First-principles data

At the r2SCAN meta-GGA level, trigonal Ac2 Pd6 Si1 [P-3m1] shows a volume of 19.7 Å³ per atom.
According to r2SCAN+U, tetragonal Mo1 Na3 O5 [P4/nmm] has a volume of 15.2 Å³ per atom.
At the HSE06 hybrid DFT level, PX-phase PbTiO3 shows a volume of 14.8 Å³ per atom. Experiment gives it a volume of 14.65 Å³/atom (293 K, diffraction).
At the r2SCAN meta-GGA level, Ir5HgPb2Sn4 [P-3m1] shows a volume of 21.3 Å³ per atom.
At the r2SCAN meta-GGA level, monoclinic Si16 V5 [C2] shows a volume of 14.5 Å³ per atom.
According to r2SCAN meta-GGA, trigonal Cs1 N4 O2 Pa3 [P-3m1] has a volume of 15.9 Å³ per atom.
At the r2SCAN+rVV10 level, trigonal Cd1 Te5 Zn4 [P3m1] shows a volume of 29.4 Å³ per atom.
According to r2SCAN+rVV10, orthorhombic Cr2 Li2 O7 [Fdd2] has a volume of 12.2 Å³ per atom.